Calculated properties

Compound & Symmetry & System & Functional & Remark & Result & measured \\
\hline
underdense amorphous InGaZnO₄ of density 5.24 g/cm³ & - & O atom (bonded to 2 Ga and 1 Zn; 3.64 Å from the defect) at interstitial H (charge +1; as a hydroxyl; nearest metals Ga at 2.5 Å, Zn at 2.5 Å, Zn at 2.9 Å, In at 3.1 Å and In at 3.4 Å) & LAK on r2SCAN geometries & such values missed their lab check; a learned potential made the glass & NQCC C_Q for ¹⁷O 3.13 MHz & - \\
P21/c Hf₀.₅Zr₀.₅O₂ with 12.5% of the cations replaced by Ce & - & +2% biaxial strain relative to the polar phase's (001) plane, lowest-energy orientation for this phase, one Hf₁₄Zr₁₄Ce₄O₆₄ SQS cell & r2SCAN+rVV10 & - & density (ρ) 7.752 g/cm³; effective frequency of the polar phonons 327 cm⁻¹ & - \\
amorphous HfO₂ with 6.7 OH groups/nm² & - & C atom (bonded to 3 H and O) of intact adsorbed MeOH, 0.84 nm⁻² coverage & PBEsol ΔSCF on r2SCAN+rVV10 geometries & not checked against measurements; one small patch, and a learned potential made the glass & C 1s ΔBE vs. C bonded to 3 H and O in MeOH gas -1.36 eV & - \\
non-crystalline In-Zn oxide of metal composition In:Zn = 1:1 & - & Zn atom (bonded to 4 O; 3.40 Å from the defect) at an O vacancy (charge 0; the missing O was bonded to 3 In and 1 Zn; nearest metals In at 2.0 Å, In at 2.4 Å, Zn at 2.6 Å, In at 2.8 Å and Zn at 3.4 Å) & LAK on r2SCAN geometries & such values missed their lab check; a learned potential made the glass & ⁶⁷Zn quadrupole coupling constant (C_Q) -16.1 MHz & - \\
reaction Ru(CH2CHCH2)2(cod)* + O* → Ru(CH2CHCH2)(cod)* + CH2CHCH2O* on Ru(0001) & - & cod: 1,5-cyclooctadiene & RPBE//rev-vdW-DF2 & only an estimate, as no saddle converged & activation barrier with respect to the separately adsorbed reactants 1.60 eV & - \\
amorphous Si₃N₄ film surface with NH₂ and NH site densities of 4.3 and 4.3 nm⁻², respectively & - & reaction N-H* + Ta(NMe2)5 → N-Ta(NMe2)4* + HNMe2 (Ta(NMe2)5 = pentakis(dimethylamido)tantalum), 1.16 nm² surface unit cell, gas-phase pressure of 10 Pa & transition-state theory on r2SCAN+rVV10 & this method missed its lab check on sticking probabilities; its edge-sharing tetrahedra may be unusually reactive; one patch of a glass that a learned potential made; the slab has a lower form & Arrhenius activation energy for reaction from the adsorbed state (250 °C) 0.57 eV; log10 of the pre-exponential factor for the reaction from the adsorbed state in s⁻¹ at 250 °C 11.7; log10[k(250 °C)/s⁻¹] for the adsorbed precursor state reacting 6.2; log10(k_rev/s⁻¹) at 250 °C 7.6; log10 of the reaction probability per impingement at T = 250 °C -3.8 & - \\
amorphous SiCN:H dielectric whose H atomic fraction is 21% (represented by Si₄₆N₃₂C₂₆H₂₈) & - & one Xe atom, at the limiting constriction of one cell, ringed by 10 Si, 5 C and 5 N atoms, centre 1.66 Å from the nearest atom of the unperturbed matrix, nearest contact Xe–H at 2.37 Å & r2SCAN+rVV10 & not checked against measurements; the glass is a bond-switching model; counted from a lower form of the glass & percolation barrier for permeation through the glass, measured from the free gas 3.91 eV; bottleneck energy of the easiest diffusion path through the glass, relative to the most stable site 4.28 eV; zero-point energy correction to the permeation barrier 0.02 eV & - \\
reaction AlH2(Me-amd)* → AlH(Me-amd)* + H* on Cu(111) & - & Me-amd: N,N'-dimethylacetamidinate & harmonic transition-state theory on r2SCAN+rVV10//rev-vdW-DF2 & the same calculation in rev-vdW-DF2 missed its lab check on barriers; no saddle, as the path falls straight to the products; a reactant or product has no intact minimum & log10 k_b (s⁻¹ per site, unit coverages) at 300 °C 9.3 & - \\
PF adsorbed on Mo/N-terminated β-Mo2N(001) & - & - & RPBE//rev-vdW-DF2 & the same calculation in rev-vdW-DF2 missed its lab check; some starts fell apart, so it may be short-lived & formation energy E_f with respect to gaseous HF, PH₃ and H₂ -2.10 eV & - \\
ZrIrSn & P6̄2m, no. 189 & - & DFT (r2SCAN) & - & unit-cell edge length a 7.314 Å; unit cell dimension c 3.745 Å & a = 7.32, c = 3.661 Å (diffraction) \\
TiN(100) (clean surface) & - & reaction Ru(C6H6)(chd) → Ru(chd)* + C6H6* (Ru(C6H6)(chd) = (benzene)(1,3-cyclohexadiene)ruthenium) at a full inhibitor layer of bis(dimethylamino)dimethylsilane (bound by SiMe2(NMe2)2 → SiC4H12N* + C2H6N*; 1.1 per nm²), less one molecule per cell,, 1.78 nm² supercell & r2SCAN+rVV10 & not checked against measurements; from a constrained structure, not a true saddle & apparent activation energy relative to the separated reactants -0.40 eV; transition-state energy relative to the adsorbed state 0.57 eV; increase in TS energy caused by the inhibitor, relative to the uninhibited surface, each at its best site 0.57 eV & - \\
SiHCl₃_ad → SiHCl₂_ad + Cl_ad on TiSi₂(021) (C49 phase, Si termination, axes b > c > a) & - & - & rev-vdW-DF2 & not checked against measurements & reaction energy for separately adsorbed reactants and products -1.27 eV & - \\